DFT results

Formula & Symmetry & System & experiment & Method & Volume [Å³/atom] \\
\hline
VPd2Cu & #123 & - & - & DFT (PBEsol) & 13.3 \\
In2GaAlAs3P & #8 & +2% biaxial strain in the (001) plane & - & MACE-MPA-0+D3(BJ) (machine-learned potential) & 25.3 \\
Hf2TiTe6 & #164 & +1% biaxial strain in the (0001) plane & - & r2SCAN+D3(BJ)-ATM & 30.2 \\
t-HfO2 & - & - & HfO2 (P21/c): volume = 11.53 Å³/atom (diffraction) & BEEF-vdW & 11.4 \\